DFT results

Formula, Symmetry, System, lab value, Method, Result
YHf2Al4, "I4/mmm, No. 139", -, -, MACE-MPA-0 (machine-learned potential), Hill shear modulus 43.92 GPa; polycrystalline Young's modulus (Hill) 114.6 GPa; elastic constant C11 173.6 GPa; elastic constant C12 65.46 GPa; elastic constant C13 58.78 GPa; elastic constant C33 169.9 GPa
MgHfNi4, "F-43m, No. 216", under biaxial strain of -1.2% in the (001) plane, -, PET-MAD-S 1.6 (machine-learned potential), V/N 12.7 Å^3/atom
10H-ZnS, -, -, "volume 19.76 Å³/atom (10-layer polytype, diffraction)", Stillinger-Weber (force field), V/N 19.7 Å^3/atom
Li2CaAg2Bi2, "R-3m, No. 166", -, -, HSE06, calculated electronic band gap 0.00 eV